First-principles data

MACE-MPA-0 (machine-learned potential) gives RuAl5 (space group P-3m1) (remark: without LO-TO splitting) a highest-frequency Γ mode without LO–TO splitting of 253 1/cm.
DFT-LDA gives AgGaS2 (space group P3m1) (+1.5% uniaxial strain along [11-20]) (remark: doubtful: the cells may differ in a second way, such as a distortion that only some of them made, so their differences needn't come from the stated change) a m_e* of 0.28 m_e.
r²SCAN gives FeCu2Al4 (space group R-3m) a volume of 13.5 Å³/atom.
r²SCAN+rVV10 gives MgCdNi4Ga2 (space group Cmmm) (lattice parameters set to MgCdPt4Ga2 values) a N(E) within ~0.2 eV of E_F of 0.529 states/eV per atom.
HSE gives In5P2As3 (space group I-4m2) (biaxially strained by +1.6% in the (110) plane) a calculated E_g^dir of 0.584 eV, an E_strain of 3.688 meV/atom and an average in-plane stress (σ_xx + σ_yy)/2 (tensile > 0) of 1.382 GPa. As measured, In5P2As3 (alloy, F-43m) has a band gap of 0.79 eV (film, 77 K, photoluminescence).
r²SCAN+rVV10 gives W3MoO12 (space group Pmmm) (biaxially strained by +1.6% in the (010) plane) (remark: doubtful) a m_e* of 0.24 m_e.
HSE gives SnSeTe (space group C2/m) (biaxially strained by -0.5% in the (100) plane) (remark: doubtful: the average over energy may be far from the value at the Fermi level itself, and can even change the other way) a N(E) within ~0.2 eV of E_F of 0.283 states/eV per atom.
HSE gives WC-type ZrSe a formation enthalpy of -1.59 eV per atom.
PET-OMat-S (machine-learned potential) gives Pt2CuAl4 (space group I4/mmm) (on the lattice of Co2CuAl4) a G_Hill of 67.65 GPa, a Hill Young's modulus E_H of 182.8 GPa, a c11 of 284.4 GPa, a c12 of 135.0 GPa, a c13 of 182.3 GPa and a c33 of 277.1 GPa.
PET-OMat-S (machine-learned potential) gives Be2CdZn2Se5 (space group I-4m2) (remark: without LO-TO splitting) a highest-frequency Γ mode without LO–TO splitting of 520 1/cm.
sX-LDA gives Al3B2Sb5 (space group I-4m2) (biaxially strained by -3% in the (001) plane) a calculated band-gap energy of 0.50 eV.
r²SCAN predicts that CoAu7 (space group I4/mmm) has a N(E) within ~0.4 eV of E_F of 0.533 states/eV per atom and a largest local spin magnetic moment μ_spin of 2.227 Bohr magnetons.
GW (G₀W₀@r²SCAN) gives Mg3HgZnS5 (space group R3m) (lattice parameters set to Cd3HgZnS5 values) a calculated E_g^dir of 2.215 eV.
HSE gives ZrAgSn (space group P-62m) (remark: doubtful) a N(E) within ~0.2 eV of E_F of 0.418 states/eV per atom.
HSE gives CoNiFe6 (space group Cmmm) a N(E) within ~0.2 eV of E_F of 0.390 states/eV per atom, a spin polarization around the Fermi energy of -51.82 % and a largest local spin magnetic moment μ_spin of 2.972 Bohr magnetons.
vdW-DF-C09 gives CsScH2P2O8 (space group P21/c) (uniaxially strained by +3% along [100]) a m_e* of 5.09 m_e.